crystal, symmetry, case, theory, remark, calculated band gap [eV], observed
Ta2W4Mo(010) slab, "Cm, no. 8", film 6.7 angstroms in thickness, r²SCAN+SOC, -, 0.00, -
PtZnAg7, Imm2, -, HSE06, -, 0.00, -
Rh6Mg4InGa, I4/mmm, -, HSE06, -, 0.00, -
IrRhZn4Si2(11-20) slab, "P-6m2, no. 187", film 8.1 angstroms in thickness, HISS, -, 0.00, -
Ta2Nb5, "I4/mmm, no. 139", -, r²SCAN+D3(BJ)+SOC, -, 0.00, -
EuAl2Ge2, "P-3m1, no. 164", -, HSE12, -, 0.00, -
InGaB2As4, "P1, no. 1", -, HSE06, -, 0.82, -
BaCaAl4O8, "Pm, no. 6", -, PBEsol, -, 4.33, -
Sc2Te3, Immm, "(010) surface, 17.3 Å film", HISS, -, 1.31, -
Ag2GeS3(100) slab, "Imm2, no. 44", film 3.8 angstroms in thickness, WC, -, 1.81, "bulk Ag2GeS3 (Cmc21): band gap 2.04 eV (powder, UV-vis diffuse reflectance)"
IrCo, "R-3m, no. 166", -, LDA, -, 0.00, -
TaIr4Al5, P4/mmm, "(101) surface, 8.7 Å film", HSE06, -, 0.00, -
Ag6Al(11-20) slab, "R-3, no. 148", film 3.8 angstroms in thickness, PBEsol, -, 0.00, -
Ta4SnC2As(11-20) slab, "P-6m2, no. 187", film 8.1 angstroms in thickness, HISS, -, 0.00, -
CoTi2Ge2(100) slab, "P4/mbm, no. 127", film 9.1 angstroms in thickness, SOGGA, -, 0.00, -
Nb2Sn(001) slab, "I4/mmm, no. 139", film 18.1 angstroms in thickness, HISS, -, 0.00, -
orthorhombic perovskite YGaO3(100) slab, -, film 8.3 angstroms in thickness, HSE06, -, 4.22, -
Hf2N(010) slab, "Pnnm, no. 58", film 13.6 angstroms in thickness, HSE06, -, 0.00, -
MgZn2O3(11-20) slab, "P-3m1, no. 164", film 7.5 angstroms in thickness, PBEsol, -, 0.44, "MgZn2O3 (alloy, P63mc): band gap 3.99 eV (film, optical transmission)"
Na2HOBr(010) slab, "P21/m, no. 11", film 3.7 angstroms in thickness, HSE06, -, 4.99, -
Cu2HfSSe2(001) slab, "C2/m, no. 12", film 13.3 angstroms in thickness, HISS, -, 1.76, -
GaAlSe3, R3c, "(11-20) surface, 9.7 Å film", r2SCAN, "doubtful: the cells may differ in a second way, such as a distortion that only some of them made, so their differences needn't come from the stated change", 1.80, -
MoCoNi2Si5(100) slab, "I-4m2, no. 119", film 7.5 angstroms in thickness, HISS, -, 0.00, -
AgPS(100) slab, "Pnma, no. 62", film 17.7 angstroms in thickness, r2SCAN, -, 0.25, -